First-principles data

crystal, symmetry, experiment, method, mean atomic volume [Å³ per atom]
Ga2SbSe, P-3m1, -, optB88-vdW, 28
Zn₂(NH₂)F₃, #4, -, HSE06 hybrid DFT, 15
Ag₂CrO₄ (silver chromate), #70, Ag2CrO4 (Pnma): volume = 13.99 Å³/atom (diffraction), r2SCAN meta-GGA, 14
GeTe (germanium telluride), #186, GeTe (Fm-3m): volume = 27.27 Å³/atom (diffraction), optB86b-vdW, 28